Calculations on monoclinic MoCrSb4 (Cm) (+1.2% biaxial strain in the (001) plane) with GGA-PBEsol yield a V/N of 21 Å^3/atom.
With CHGNet 0.3.0 (machine-learned potential), we obtain for rhombohedral Zr3In2 (R-3m) (at 2 GPa) a V/N of 22 Å^3/atom.
Measurements on C7H8N4S (P21) find a volume of 10.49 Å³/atom (296 K, diffraction). Calculations on monoclinic C7H8N4S (P21) with rVV10 (remark: doubtful: the cell isn't fully relaxed) yield a V/N of 10 Å^3/atom.
Calculations on monoclinic Al3B3N5As (Cm) with r²SCAN+D3(BJ) yield a V/N of 12 Å^3/atom.